Simulation summary

PET-OMat-S (machine-learned potential) gives W3Mo5N8 [Cm, monoclinic] (+3% biaxial strain in the (001) plane) an energy relative to the unstrained cell of 26.67 meV/atom and a mean in-plane stress, positive in tension of 13.57 GPa. MACE-MPA-0 (machine-learned potential) predicts that AgAsS2 [R-3m, rhombohedral] has a lowest optical phonon at the zone centre (negative if imaginary) of -68.82 cm⁻¹. SevenNet-l3i5 (machine-learned potential) gives SrAu2As2 [P4/nmm] a lowest optical phonon at the zone centre (negative if imaginary) of -36.39 cm⁻¹. WC gives NiCu4 [R-3m, rhombohedral] (+1.2% uniaxial strain along [0001]) a density of states within about 0.2 eV of the Fermi level of 0.471 states/eV per atom. LDA gives TaMoSe4 [P2/m, monoclinic] an energy of formation of -0.63 eV per atom. PBE gives ZrNb2RuSi4 [Pm, monoclinic] a density of states within about 0.2 eV of the Fermi level of 0.591 states/eV per atom. PBE predicts that TaNbCN [P-6, hexagonal] (+1% uniaxial strain along [0001]) has a density of states within about 0.4 eV of the Fermi level of 0.359 states/eV per atom, an energy relative to the unstrained cell of 1.881 meV/atom and a uniaxial stress, positive in tension of 5.252 GPa. r2SCAN predicts that Li4ScNbN4 [P2/m, monoclinic] (on the lattice of Li4YNbN4) (remark: doubtful) has a mean electron mass of 0.66 electron masses. PBEsol predicts that Zr2Ta3C5 [C2/m] (+2.25% biaxial strain in the (001) plane, other dimensions held) has a mean distance to the nearest neighbour of 2.249 Å, a shortest distance from C to its first shell of neighbours of 2.228 Å and a longest distance from C to its first shell of neighbours of 2.358 Å. PBEsol gives Sn3Ge5 [P3m1, trigonal] (+1% biaxial strain in the (0001) plane, other dimensions held) an energy relative to the unstrained cell of 1.937 meV/atom and a mean in-plane stress, positive in tension of 1.301 GPa. PBE gives Al4PAs2Sb [R3m] a theoretical band gap of 0.46 eV. rSCAN gives TlNaTiF6 [F-43m, cubic] a theoretical smallest direct gap of 4.008 eV. Experiment gives TiO2 (I41/amd) a band gap of 3.2 eV (anatase). PBEsol gives anatase (TiO2) a theoretical band gap of 2.09 eV. r2SCAN gives rock salt YTe [Fm-3m, cubic] a density of states within about 0.2 eV of the Fermi level of 0.557 states/eV per atom and a mean Fermi velocity of 8.235 10⁵ m/s. CHGNet 0.3.0 (machine-learned potential) predicts that LaAlLu2O6 [Amm2, orthorhombic] has a volume of 12.9 Å³ per atom. In the lab, BP (F-43m) shows a formation enthalpy of -115.5 kJ/mol (298 K, fluorine combustion calorimetry). SevenNet-l3i5 (machine-learned potential) gives BP [Fmm2, orthorhombic] (remark: doubtful: it includes the strain energy of another functional's geometry) an energy of formation of -0.02 eV per atom. PBEsol predicts that La2BiSb3 [Aem2] (-3% biaxial strain in the (001) plane) has a lattice constant a of 17.44 Å, a lattice constant b of 6.192 Å, a lattice constant c of 6.365 Å, a density of 8.236 g/cm³, a mean distance to the nearest neighbour of 3.068 Å and a shortest distance from La to its first shell of neighbours of 3.169 Å. MACE-MPA-0 (machine-learned potential) gives In2GaAlAs4 [P-42m, tetragonal] a bulk modulus of 59 GPa. rVV10 gives SnAsBr [P3m1, trigonal] a lowest optical phonon at the zone centre (negative if imaginary) of 22.11 cm⁻¹. PBE gives M'-YTaO4 [P2/c] (+2% uniaxial strain along [010]) (remark: doubtful) a hole mass (harmonic mean over directions) of 2.485 m_e. When unstrained NiFe (alloy, Fm-3m) is measured, the ordered moment is 2.6 μB (for Fe, neutron diffuse scattering). PBEsol gives NiFe [R-3m, rhombohedral] (+0.5% uniaxial strain along [0001]) a density of states within about 0.2 eV of the Fermi level of 0.891 states/eV per atom, a mean Fermi velocity of 3.555 10⁵ m/s, a spin polarisation near the Fermi level of -47.64 %, a largest spin moment on one atom of 2.435 μB, an energy relative to the unstrained cell of 0.243 meV/atom and a uniaxial stress, positive in tension of 1.855 GPa. PBEsol predicts that MnTi2SnO6 [R3] (+2% biaxial strain in the (0001) plane) has a largest spin moment on one atom of 4.307 μB, an energy relative to the unstrained cell of 8.276 meV/atom and a mean in-plane stress, positive in tension of 6.137 GPa. As measured, unstrained TiN (cubic, Fm-3m) has a shear modulus of 192 GPa, a Young's modulus of 370 GPa and a Poisson's ratio of 0.19. MACE-MPA-0 (machine-learned potential) predicts that TiN [Fm-3m] (on the lattice of ScN) has a shear modulus (Hill average) of 85.18 GPa, a Young's modulus (Hill average) of 207.0 GPa, an elastic constant C11 of 199.8 GPa, an elastic constant C12 of 81.94 GPa, an elastic constant C44 of 109.1 GPa and a Poisson's ratio (Hill average) of 0.215. r2SCAN gives Ba2ScTaO6 [P4/mmm, tetragonal] an energy of formation of -3.44 eV per atom. PET-OMat-S (machine-learned potential) predicts that WP [P-6m2, hexagonal] (+1.5% biaxial strain in the (0001) plane) (remark: without LO-TO splitting) has a top optical phonon of 383 cm⁻¹. SevenNet-l3i5 (machine-learned potential) predicts that BaAl2ZrO6 [P4/mmm] has a volume of 10.8 Å³ per atom. PET-MAD-S 1.6 (machine-learned potential) predicts that Pt3PdGeSi3 [Pm] has a bulk modulus of 157 GPa. PET-OMat-S (machine-learned potential) gives Hf5C2N3 [I4/mmm, tetragonal] (+2.4% uniaxial strain along [001]) a volume of 12.2 Å³ per atom. PBEsol predicts that CdSnO3 [R32, rhombohedral] has a mean electron mass of 0.15 electron masses. Experiment gives PbS0.5Se0.5 (alloy, Fm-3m) a band gap of 0.33 eV (300 K). HSE06 predicts that Pb2SSe [P-4m2, tetragonal] has a theoretical band gap of 0.84 eV. PET-MAD-S 1.6 (machine-learned potential) gives ZrWGe4 [P2, monoclinic] an energy of formation of -0.18 eV per atom. Measurements on BAs (zincblende, F-43m) find a band gap of 1.82 eV. HSE06 predicts that BAs [P6_3/mmc, hexagonal] has a theoretical band gap of 0.00 eV.